Simulation summary

Ag<sub>2</sub>MgGeTe<sub>4</sub> (I-4, #82)
functional: DFT-r2SCAN
E<sub>f</sub>: -0.33 eV atom⁻¹

AlMoO4 (Cmmm)
functional: r2SCAN+U
calculated density: 5.17 g/cm^3

GaNbO4 (C2/m)
functional: DFT-r2SCAN
magnetic moment per atom: 0.00 μB per atom

Lu<sub>2</sub>Sc<sub>4</sub>SiS<sub>5</sub> (Cm, #8)
functional: r2SCAN, for the best-conducting or the mean polarisation
remark: above a zero of ε1 at 1.81 eV that is too damped to count
lowest plasmon energy (best-conducting or mean polarization): 18.87 eV

PbSn<sub>3</sub>Se<sub>4</sub> (P2<sub>1</sub>/m, #11)
functional: strained cells' levels (r2SCAN, without spin-orbit coupling)
electron deformation potential: 3.2 eV

Ba<sub>3</sub>LaTi<sub>4</sub>O<sub>12</sub> (Im-3m, #229)
functional: r2SCAN+U
calculated density: 6.15 g/cm^3
signed distance to the hull of all other phases (positive above): 0 meV/atom
Fermi-level density of states: 0.15 per eV per atom

ordered LiGa<sub>1.5</sub>Al<sub>0.5</sub>AsTe<sub>2</sub> (Cm, #8)
functional: r2SCAN+rVV10
bulk modulus: 42 GPa

aluminium antimonide (AlSb) (P6<sub>3</sub>mc, #186), temperature: 300
functional: r2SCAN+rVV10
κ<sub>L</sub> along c at 300 K (r2SCAN-BTE): 33.40 W/m-K
expt.: AlSb (zincblende, F-43m): thermal conductivity = 57 W/(m K) (298 K)

ilmenite-type MgMnO<sub>3</sub>
functional: r2SCAN+U
calculated density: 4.37 g/cm^3
signed distance to the hull of all other phases (positive above): -5 meV/atom

Ni<sub>2</sub>AlO<sub>4</sub> (Fd-3m, #227), (311) surface plane
functional: DFT-r2SCAN
specific surface energy: 1.59 J/m²

ZrTi<sub>3</sub>N<sub>3</sub> (Cm, #8)
functional: DFT-r2SCAN
magnetic moment per atom: 0.00 μB per atom

chalcopyrite CGSe
functional: DFT-r2SCAN
magnetic moment per atom: 0.00 μB per atom

BaGeSi (Pnma)
functional: DFT-r2SCAN
bulk modulus: 33 GPa

K<sub>4</sub>MgS<sub>3</sub> (C2/m, #12), (001) surface plane
functional: DFT-r2SCAN
specific surface energy: 0.25 J/m²

SnBiAsS (R3m)
functional: rev-vdW-DF2
calculated density: 6.82 g/cm^3
signed distance to the hull of all other phases (positive above): 22 meV/atom

BaHfN<sub>2</sub> (P4/nmm, #129)
functional: DD-RSH-CAM with spin-orbit coupling
computed energy band gap: 2.55 eV
expt.: band gap = 2.17 eV (polycrystal, optical absorption edge)

ordered Cu<sub>3</sub>VSe<sub>0.5</sub>S<sub>3.5</sub> (R3m, #160), temperature: 300, grain: 50
functional: r2SCAN+rVV10
κ<sub>L</sub> along c at 300 K (r2SCAN-BTE): 9.63 W/m-K
r²SCAN+vdW ratio κ<sub>ph</sub>(50 nm grains)/κ<sub>ph</sub>(bulk) at 300 K: 30 %

Sr4Sb2Se (Cc), (010) surface
functional: r2SCAN+rVV10
specific surface energy: 0.84 J/m²

Ca<sub>3</sub>Al<sub>2</sub>Cr<sub>3</sub>O<sub>12</sub> (Ia-3d, #230)
functional: r2SCAN+U
modulus of elasticity in shear: 80 GPa
E: 203 GPa

cubic rhenium(VI) oxide
functional: DFT-r2SCAN
E<sub>f</sub>: -1.77 eV atom⁻¹
expt.: formation enthalpy = -147 kcal/mol (298 K)

ordered TlGa<sub>1.5</sub>Al<sub>1.5</sub>Te<sub>5</sub> (R32, #155)
functional: DFT-r2SCAN
calculated density: 5.40 g/cm^3
signed distance to the hull of all other phases (positive above): 4 meV/atom
cohesion energy: 3.06 eV atom⁻¹

ScWO<sub>4</sub> (C2/m, #12)
functional: DFT-r2SCAN
E<sub>f</sub>: -2.90 eV atom⁻¹

diarsenic triselenide (As<sub>2</sub>Se<sub>3</sub>) (P2<sub>1</sub>, #4)
functional: r2SCAN+rVV10
modulus of elasticity in shear: 9 GPa
E: 24 GPa
expt.: As2Se3 (amorphous): shear modulus = 7.1 GPa (ultrasonic sound velocity); As2Se3 (amorphous, glass): Young's modulus = 18.3 GPa

Ga<sub>3</sub>N<sub>2</sub>O<sub>2</sub>F<sub>11</sub> (P2<sub>1</sub>/c, #14), (011) surface plane
functional: r2SCAN+rVV10
specific surface energy: 0.30 J/m²

Na<sub>3</sub>BaTa<sub>4</sub>O<sub>12</sub> (Im-3, #204)
functional: DFT-r2SCAN
magnetic moment per atom: 0.00 μB per atom

Na<sub>5</sub>AgP<sub>2</sub> (Pmn2<sub>1</sub>, #31)
functional: DFT-r2SCAN
modulus of elasticity in shear: 16 GPa
E: 41 GPa

Ta<sub>2</sub>W<sub>2</sub>FeB<sub>4</sub> (C2/m, #12)
functional: DFT-r2SCAN
average volume per atom: 10.8 Å3/atom

HfSnGeO6 (Pna21)
functional: DFT-r2SCAN
bulk modulus: 193 GPa

silicon monophosphide (SiP) (P-62c, #190)
functional: r2SCAN+rVV10
average volume per atom: 21.3 Å3/atom
expt.: SiP (Cmc21): volume = 20.64 Å³/atom (293 K, diffraction)

MgZrN<sub>2</sub> (I4<sub>1</sub>/amd, #141)
functional: DFT-r2SCAN
E<sub>f</sub>: -1.61 eV atom⁻¹

monoclinic AlBa₃GeLaO₈ (Pc, monoclinic), temperature: 300
functional: DFT-r2SCAN
largest principal value of the lattice thermal conductivity tensor at 300 K calculated with the r²SCAN functional: 1.46 W/m-K
Tr(κ<sub>L</sub>)/3 of the isotopically pure material at 300 K (BTE, r2SCAN functional): 1.34 W/m-K
4-phonon to total scattering rate ratio for heat-carrying modes (phonon BTE, r2SCAN, 300 K): 9.9 %
r2SCAN BTE mean free path Λ<sub>50</sub> at 50% thermal conductivity accumulation at 300 K: 21.0 nm
r2SCAN-BTE κ<sub>l</sub> ∥ a at 300 K: 1.25 W/m-K
κ<sub>L</sub> along b at 300 K (r2SCAN, phonon BTE): 1.46 W/m-K

SbAs3O6 (P21)
functional: DFT-r2SCAN
bulk modulus: 15 GPa